DFT results

[HSE06@PBE] rhombohedral ordered Al0.5Ga1.5O3 [R3, No. 146]: calculated max. energy gap near E_F = 5.076 eV, calculated electronic gap between occupied and empty levels = 5.076 eV; vs experimental value: Al0.5Ga1.5O3 (alloy, monoclinic beta, C2/m): band gap 5.15 eV (film, XPS energy loss onset)
[SevenNet-0 (machine-learned potential)] thenardite (sodium sulfate), Cl replacing O, on 1 of 16 sublattice sites (remark: doubtful: it relaxed to a cell whose proportions differ from the given one's by over 8%): substitution energy E_sub = 2.35 eV
[DFT (PBE)] hexagonal Cu2 Li1 Sn1 [P63/mmc, No. 194]: average volume per atom = 15.6 Å³/atom
[PET-OMat-S+D3(BJ) (machine-learned potential)] hexagonal lutetium oxide(0001) surface, 11.5 Å slab: specific surface energy = 1.09 J/m^2
[DFT (PBE)] BaCd2SbBi [P3m1]: E_form = -0.48 eV per atom
[DFT (PBEsol)] rhombohedral Ag4 As1 Sb1 Sr1 [R3m, No. 160], neutral Ag-site vacancy (6-fold site), periodic cell with 28 atoms: average outward movement of the atoms coordinating the defect site = -0.186 Å, maximum host-atom displacement Δr_max = 0.217 Å
[DFT (r2SCAN)] orthorhombic ruthenium diboride(100) surface, 4.3 Å slab: work function = 4.91 eV
[DFT (r2SCAN)] monoclinic Ge6 Sc5 Ta5 [Pm, No. 6], Bi replacing Ge (site 3 of 6), 8.33% Bi doping: DOS within ~0.4 eV of E_F = 0.551 states/eV per atom
[PBE+D3(BJ)] trigonal Al1 B1 N2(11-20) surface [P3m1, No. 156], 8.6 Å slab: calculated smallest valence-to-conduction band gap at the same k-point = 2.685 eV
[DFT (r2SCAN)] hexagonal Cu1 P1 Sr1 [P63/mmc, No. 194], Si replacing P, on 1 of 8 sublattice sites: DOS within ~0.4 eV of E_F = 0.137 states/eV per atom
[DFT (PBEsol)] Zn2La [Fd-3m], neutral C interstitial, 24-atom cell, Zn-rich (remark: doubtful: it includes the strain energy of another functional's geometry): E_f = 1.96 eV
[DFT (LDA)] monoclinic Hf3 S1 Se3 Te2 [Cm, No. 8], atomically thin sheet, layer number N = 1: work function = 5.28 eV